Calculated properties

We ran DFT-r2SCAN on tetragonal indium gallium phosphide (In3GaP4) (space group P-4m2) (in the In3GaAs4 lattice) and found that its theoretical VBM–CBM gap is 0.53 eV. Experiment gives In0.75Ga0.25P (P63mc) a band gap of 1.6 eV (nanostructure, 10 K, photoluminescence assigned to band-to-band emission).

When orthorhombic lanthanum gallium oxide (space group Pnma) is calculated with DFT-HSE06, the theoretical VBM–CBM gap is 5.54 eV. In experiments on LaGaO3 (Pnma), the band gap is 4.4 eV.

When tetragonal intermetallic NbNi (space group P4/mmm) (in the VNi lattice) is calculated with DFT-HSE06, the theoretical VBM–CBM gap is 0.00 eV.

When orthorhombic intermetallic ZrPtPdZn (space group Imm2) (in the ZrPtNiZn lattice) is calculated with PBEsol+SOC, the theoretical VBM–CBM gap is 0.00 eV.

When orthorhombic Sc3AsS2 (space group Immm) is calculated with DFT-HSE06, the theoretical VBM–CBM gap is 0.00 eV.

When paratellurite (tellurium(IV) oxide) is calculated with HISS+SOC, the theoretical VBM–CBM gap is 4.66 eV. Experimentally, it has a band gap of 3.58 eV (powder, 295 K, diffuse reflectance).

When Ta4Au (space group Fmmm) (-3% biaxial strain in the (010) plane, other dimensions held) is calculated with DFT-HSE06, the theoretical VBM–CBM gap is 0.00 eV.

When cubic intermetallic BaCaZnIn (space group F-43m) is calculated with DFT-HSE06, the theoretical VBM–CBM gap is 0.00 eV.

We ran r2SCAN-L on tetragonal Al5P2As3 (space group I-4m2) and found that its theoretical VBM–CBM gap is 1.70 eV.

When trigonal magnesium zinc oxide (MgZn5O6) (space group P-3m1) (under uniaxial strain of -0.5% in the [0001] direction) is calculated with B3LYP, the theoretical VBM–CBM gap is 3.54 eV.

We ran ωB97X on tetragonal strontium aluminum telluride (SrAl2Te4) (space group I422) (-1.5% equibiaxial strain in (001)) and found that its theoretical VBM–CBM gap is 6.35 eV.

We ran WC on hexagonal calcium vanadium boride (CaVB4) (space group P6/mmm) (in the CaNbB4 lattice) and found that its theoretical VBM–CBM gap is 0.00 eV.

We ran BEEF-vdW on trigonal LaYO3 (lanthanum yttriate) (space group P3m1) ((1,1) superlattice) and found that its theoretical VBM–CBM gap is 4.04 eV.

We ran PBE0 on tetragonal ZnIn2SiN4 (space group I-42m) (in the ZnIn2GeN4 lattice) and found that its theoretical VBM–CBM gap is 2.60 eV.

When Ta3WCo2 (space group Fmm2) (-0.75% biaxial strain in the (001) plane) is calculated with DFT-PBEsol, the theoretical VBM–CBM gap is 0.00 eV.

When trigonal indium aluminum nitride (In2AlN3) (space group P3m1) (under uniaxial strain of -1.5% in the [0001] direction) is calculated with DFT-r2SCAN, the theoretical VBM–CBM gap is 0.78 eV.